orthorhombic V₅Mo₂Cr (space group Pbam) / r2SCAN meta-GGA / largest on-site spin moment (sphere-integrated): 1.04 μB
orthorhombic MgNiPdO₄ (space group Imma) / r2SCAN+U / largest on-site spin moment (sphere-integrated): 1.69 μB / energy difference E_non-AM − EAM between the most stable non-altermagnetic and altermagnetic orders: -9.8 meV per magnetic atom
tetragonal YMn₂Ga₂C (space group P4/mmm) / r2SCAN meta-GGA / largest on-site spin moment (sphere-integrated): 2.80 μB / energy difference E_non-AM − EAM between the most stable non-altermagnetic and altermagnetic orders: -172 meV per magnetic atom
tetragonal GaMoO₄ (space group I4₁md) / r2SCAN+U / largest on-site spin moment (sphere-integrated): 0.54 μB / splitting between spin-up and spin-down bands averaged over the top 1 eV of filled states: 0.033 eV / mean spin-splitting energy over the first 1 eV of the unoccupied bands: 0.10 eV / energy difference E_non-AM − EAM between the most stable non-altermagnetic and altermagnetic orders: 2.0 meV per magnetic atom
monoclinic Ba₃Hf₂VO₉ (space group C2/m) / r2SCAN+U / largest on-site spin moment (sphere-integrated): 0.79 μB
Ba2FeTeO6 (space group I4/mmm) / r2SCAN+U / largest on-site spin moment (sphere-integrated): 3.40 μB
Sc6In3Al (space group P21/m) / r2SCAN meta-GGA / largest on-site spin moment (sphere-integrated): 0.50 μB
Chevrel-phase MnMo₆Se₈ (space group R3̄) / r2SCAN meta-GGA / largest on-site spin moment (sphere-integrated): 4.32 μB
monoclinic MnO(SeO₄) (space group C2/c) / r2SCAN+U / largest on-site spin moment (sphere-integrated): 2.31 μB / splitting between spin-up and spin-down bands averaged over the top 1 eV of filled states: 0.045 eV / mean spin-splitting energy over the first 1 eV of the unoccupied bands: 0.25 eV / energy difference E_non-AM − EAM between the most stable non-altermagnetic and altermagnetic orders: 0.3 meV per magnetic atom
monoclinic Ca₂CrVO₆ (space group P2₁/c) / r2SCAN+U / largest on-site spin moment (sphere-integrated): 2.28 μB / splitting between spin-up and spin-down bands averaged over the top 1 eV of filled states: 0.016 eV / mean spin-splitting energy over the first 1 eV of the unoccupied bands: 0.013 eV / energy difference E_non-AM − EAM between the most stable non-altermagnetic and altermagnetic orders: 2.1 meV per magnetic atom
hexagonal Cr₄InGeN₂ (space group P6̄m2) / r2SCAN meta-GGA / largest on-site spin moment (sphere-integrated): 2.65 μB / splitting between spin-up and spin-down bands averaged over the top 1 eV of filled states: 0.011 eV / mean spin-splitting energy over the first 1 eV of the unoccupied bands: 0.016 eV / maximal spin polarization P of the charge current: 0.0 % / energy difference E_non-AM − EAM between the most stable non-altermagnetic and altermagnetic orders: 0.7 meV per magnetic atom
rhombohedral CuAl₂Cr₃Se₈ (space group R3m) / r2SCAN meta-GGA / largest on-site spin moment (sphere-integrated): 2.91 μB
tetragonal NiAuGa₂Te₄ (space group I4̄) / r2SCAN+rVV10 / largest on-site spin moment (sphere-integrated): 0.68 μB
Fe2Mo3O8 (space group Cmc21) / r2SCAN+U / largest on-site spin moment (sphere-integrated): 3.45 μB / splitting between spin-up and spin-down bands averaged over the top 1 eV of filled states: 0.004 eV / mean spin-splitting energy over the first 1 eV of the unoccupied bands: 0.004 eV / energy difference E_non-AM − EAM between the most stable non-altermagnetic and altermagnetic orders: 0.3 meV per magnetic atom [experimental value: Fe2Mo3O8 (hexagonal polar, P63mc): ordered moment = 4.61 μB (for Fe, 1.7 K, neutron powder diffraction)]
trigonal RbKHgF₆ (space group P3m1) / r2SCAN meta-GGA / largest on-site spin moment (sphere-integrated): 0.57 μB
orthorhombic Ba₂MnGaS₅ (space group Cmc2₁) / r2SCAN+rVV10 / largest on-site spin moment (sphere-integrated): 3.68 μB / splitting between spin-up and spin-down bands averaged over the top 1 eV of filled states: 0.006 eV / mean spin-splitting energy over the first 1 eV of the unoccupied bands: 0.00 eV / energy difference E_non-AM − EAM between the most stable non-altermagnetic and altermagnetic orders: 0.6 meV per magnetic atom
Ti2VGa2 (space group P4/mbm) / r2SCAN meta-GGA / largest on-site spin moment (sphere-integrated): 2.01 μB / energy difference E_non-AM − EAM between the most stable non-altermagnetic and altermagnetic orders: -154 meV per magnetic atom
rhombohedral MnZrF₆ (space group R3̄) / r2SCAN+U / largest on-site spin moment (sphere-integrated): 4.28 μB
monoclinic K₃Ce₂ThSe₆ (space group C2/m) / r2SCAN+rVV10 / largest on-site spin moment (sphere-integrated): 1.15 μB
KNaMnSi4O10 (space group P-1) / r2SCAN+U / largest on-site spin moment (sphere-integrated): 4.16 μB
tetragonal V₃WMn₂ (space group P4/mmm) / r2SCAN meta-GGA / largest on-site spin moment (sphere-integrated): 2.75 μB
tetragonal YTa₂Fe₂ (space group I4/mmm) / r2SCAN meta-GGA / largest on-site spin moment (sphere-integrated): 1.24 μB
triclinic KCu₂VCl₈ (space group P1̄) / r2SCAN+rVV10 / largest on-site spin moment (sphere-integrated): 1.02 μB
monoclinic Ti₅MnIr₆ (space group P2/m) / r2SCAN meta-GGA / largest on-site spin moment (sphere-integrated): 3.89 μB